formula; symmetry; experimental value; theory; calculated band gap Eg [eV]
LiGdHg10Se4S8; P1; -; hybrid DFT (HSE06); 1.31
SrAlBO4; I-4; -; HSEsol; 6.38
W4SeS7; P6_3mc; -; hybrid DFT (HSE06); 1.74
ZrTiRh; Amm2; -; DFT (r2SCAN); 0.00
Cs2RbGaO3; C2/m; -; GW (G0W0@r2SCAN); 4.95
RbK2GaO(O2)2; Cmc21; -; hybrid DFT (HSE06); 4.28
GaAl4As5; I-4; -; DD-RSH-CAM with spin-orbit coupling; 2.08
CsGaSb4Si2S12; P-42c; -; DFT (r2SCAN); 2.61
Ca2TeSe; Fd-3m; -; hybrid DFT (HSE06); 2.37
wurtzite-stannite Cu2ZnSiSe4; -; band gap 2.2 eV (wurtz-stannite, indirect, E parallel to c, extrapolated to 0 K); hybrid DFT (HSE06); 1.68
Ca4TiSn3O12; R-3; -; MS2; 3.54
NaLiBa2B12Se2; C2221; -; DFT (r2SCAN); 0.58
Hf3ZrSi4O16; P-4m2; -; GW (G0W0@r2SCAN); 7.53
LuPuO4; R-3m; -; hybrid DFT (HSE06); 2.58
Rh2FeGa; Fm-3m; -; hybrid DFT (HSE06); 0.00
GeSe; Ama2; GeSe (Pnma): band gap 1.13 eV (single crystal, room-temperature absorption); G0W0 with spin-orbit coupling; 0.87